{"formula": "monoclinic HfVO4", "sg": "P21/c, monoclinic", "case": "(010) face, 7.7 Å slab", "xc": "GGA-PBEsol", "remark": "doubtful", "IP [eV]": 5.21}
{"formula": "In6P2As3Sb", "sg": "P2/m", "case": "(110) surface, 3.4 Å film", "xc": "r2SCAN meta-GGA", "IP [eV]": 4.74}
{"formula": "monoclinic AgCrO3F", "sg": "C2/m, monoclinic", "case": "2D form, 2L", "xc": "DFT-LDA", "IP [eV]": 7.88}
{"formula": "Pb4CdTe5", "case": "(100) film, about 8 Å thick ({322} on the underlying cubic axes), with S for the outermost Te", "xc": "GGA-PBEsol", "IP [eV]": 4.59}
{"formula": "rhombohedral calcium metastannate (CaSnO3)", "sg": "R-3, rhombohedral", "case": "(10-11) face, 4.5 Å slab", "xc": "TM", "IP [eV]": 4.55, "lab value": "CaSnO3 (Pnma): ionisation energy 8.207 eV (film, 17 nm, in situ UPS)"}
{"formula": "monoclinic Sn2PtS6", "sg": "C2/m, monoclinic", "case": "2D form, layer count 1", "xc": "r2SCAN+D3(BJ)", "IP [eV]": 6.61}
{"formula": "indium sulphide (In2S3)", "case": "2D form", "xc": "HSE12", "IP [eV]": 7.67}
{"formula": "WMo2S6", "sg": "Cm", "case": "sheet, 4 layers", "xc": "r2SCAN+D3(BJ)", "remark": "doubtful", "IP [eV]": 5.50}